DFT results

1. Tl2CrF5 (thallium chromium fluoride) (space group Cmcm): r²SCAN maximum spin magnetic moment on a single atom 2.850 μB
2. MnS (manganese sulfide) (space group I-4m2), +2% biaxial strain in the (001) plane, other dimensions held: PBEsol maximum spin magnetic moment on a single atom 3.845 μB, energy relative to the unstrained structure 5.166 meV per atom, average in-plane normal stress (+ tensile, − compressive) 2.474 GPa [observed: unstrained MnS (α, Fm-3m): ordered moment 5 μB (for Mn, 4.2 K)]
3. LiVNbO4 (lithium vanadium niobium oxide) (space group P4322): PBE+U maximum spin magnetic moment on a single atom 2.620 μB
4. CoCl2 (cobalt chloride), two-dimensional (2D) nanosheet: LAK maximum spin magnetic moment on a single atom 2.671 μB
5. KTl2FeF6 (space group Fm-3m): PBE+U maximum spin magnetic moment on a single atom 4.420 μB
6. MnPS3 (space group C2/m): r²SCAN maximum spin magnetic moment on a single atom 4.252 μB [observed: ordered moment 4.43 μB (for Mn, by neutron diffraction)]
7. SrVMn2O7 (space group Pmmn): r²SCAN maximum spin magnetic moment on a single atom 2.650 μB
8. SrNi2Mn2O8 (strontium nickel manganese oxide) (space group R-3): PBE+U maximum spin magnetic moment on a single atom 1.850 μB
9. AgMnNiF6 (silver manganese nickel fluoride) (space group P42nm): r²SCAN maximum spin magnetic moment on a single atom 4.160 μB
10. Li8VO6 (lithium vanadium oxide) (space group R-3), +1% biaxial strain in the (0001) plane: SCAN maximum spin magnetic moment on a single atom 1.022 μB
11. cubic perovskite KNiF3 (space group Pm-3m): PBEsol+U maximum spin magnetic moment on a single atom 1.744 μB [observed: ordered moment 2.2 μB (perovskite, for Ni)]
12. KCrAs2O7 (space group C2): PBE maximum spin magnetic moment on a single atom 3.043 μB
13. Gd2Ni8P (gadolinium nickel phosphide) (space group Amm2): PBE+U maximum spin magnetic moment on a single atom 6.910 μB
14. BaFe2ZrO6 (barium iron zirconium oxide) (space group P4/mmm): r²SCAN (remark: doubtful) maximum spin magnetic moment on a single atom 3.216 μB
15. VSe (vanadium selenide) (space group Cmcm): PBE maximum spin magnetic moment on a single atom 2.029 μB
16. O3-type NaCrS2: PW91 maximum spin magnetic moment on a single atom 2.761 μB [observed: ordered moment 3 μB (O3-type layered, rhombohedral, for Cr, quoted experimental value)]
17. Gd2Zr2O7 (space group Fd-3m): PBE+U maximum spin magnetic moment on a single atom 6.840 μB
18. CsVBr3 (cesium vanadium bromide) (space group P63/mmc): RPBE (remark: not the ground state) maximum spin magnetic moment on a single atom 2.499 μB [observed: ordered moment 1.87 μB (for V, neutron diffraction)]
19. CeNO4 (space group Cmcm): PBE maximum spin magnetic moment on a single atom 0.547 μB
20. MnO (manganese oxide) (space group R-3m), -0.5% biaxial strain in the (0001) plane: WC maximum spin magnetic moment on a single atom 4.349 μB [observed: unstrained MnO (NaCl type, rhombohedrally distorted, R-3m): ordered moment 4.7 μB (for Mn)]
21. RbMnAsO4 (space group Pnma): PBE+U maximum spin magnetic moment on a single atom 4.580 μB
22. ilmenite-type MnGeO3 (space group R-3), -1% uniaxial strain along [0001]: PBE maximum spin magnetic moment on a single atom 4.762 μB [observed: unstrained MnGeO3 (R-3): ordered moment 4.6 μB (for Mn, 4.2 K, time-of-flight neutron powder diffraction)]
23. NiSb2F12 (space group P-1): rev-vdW-DF2 maximum spin magnetic moment on a single atom 1.696 μB
24. LiVF5 (lithium vanadium fluoride) (space group C2/c), spins ferromagnetic: r²SCAN maximum spin magnetic moment on a single atom 0.791 μB